Computed values

CdZn3S4 (space group Pm), -2.4% biaxial strain in the (100) plane; PBE0; calculated smallest direct gap 3.420 eV [lab value: Cd0.25Zn0.75S (alloy, P63mc): band gap 3.2 eV (film, optical absorption)]
chalcopyrite CdGeAs2 (space group I-42d, #122), +0.75% biaxial strain in the (001) plane; HSE06; calculated smallest direct gap 0.184 eV [lab value: unstrained CdGeAs2 (chalcopyrite, I-42d): band gap 0.53 eV (298 K)]